DFT results

At the PBE+rVV10L level, the (110) surface of Ge2N2O (Imm2) (11.8 Å film) shows a CBM depth below vacuum of 5.18 eV.

At the WC level, the (112̄0) surface plane of KCaCO₃F (P6̄m2) (t_film = 7.7 Å) shows a CBM depth below vacuum of 1.20 eV.

According to PBE, the (010) surface of Mg2Cd3SeTe4 (Cm) (4.6 Å film) has a CBM depth below vacuum of 3.42 eV.

At the r2SCAN level, the (001) surface of SnGe2O6 (C2/c) (7.9 Å film) shows a CBM depth below vacuum of 5.85 eV.

According to PBEsol, the (010) surface plane of GeSi₂N₄ (P2₁/m) (t_film = 4.4 Å) has a CBM depth below vacuum of 5.25 eV.

At the LAK level, a nanosheet of Bi₃Sb₃Se₅S₄ (remark: doubtful) shows a CBM depth below vacuum of 4.75 eV.

At the PBEsol level, a thin film exposing the (110) face of InAs (indium(III) arsenide) (roughly 9 Å in thickness, outermost As sites occupied by Sb) shows a CBM depth below vacuum of 3.85 eV.

At the WC level, a sheet of BN shows a CBM depth below vacuum of 1.24 eV.

According to PBEsol, the (110) surface plane of Ba₂PtH₆ (Cmce) (t_film = 8.2 Å) has a CBM depth below vacuum of 1.79 eV.

At the PBEsol level, the (100) surface plane of rutile titania (t_film = 11.5 Å) shows a CBM depth below vacuum of 5.57 eV. Experimentally, TiO2 (rutile, P42/mnm) has an electron affinity of 4 eV (single crystal, vacuum-reduced n-type, derived using Au work function 4.9 eV, Au Schottky barrier height).

According to r2SCAN, the (010) surface plane of TlBS₃ (P2₁/c) (t_film = 5.9 Å) has a CBM depth below vacuum of 2.42 eV.

According to vdW-DF-cx, a nanosheet of 2H-tungsten disulphide (layer count 4) has a CBM depth below vacuum of 4.18 eV. When WS2 (R3m) is measured, the electron affinity is 3.62 eV (film, 1 layer, inverse photoemission with UPS).

According to PBE0@PBE, a nanosheet of SiH (P3̄m1) (layer count 5) has a CBM depth below vacuum of 2.43 eV.

According to PBEsol, the (100) surface of Ga4AlAs5 (I-4) (9.1 Å film) has a CBM depth below vacuum of 3.58 eV.

At the PBEsol level, the (112̄0) surface plane of InAl₂P₃ (P3m1) (t_film = 7.9 Å) shows a CBM depth below vacuum of 4.29 eV.

At the PBE0@PBE level, a nanosheet of WSSe (P3̄m1) (layer count 5) (remark: doubtful) shows a CBM depth below vacuum of 3.09 eV.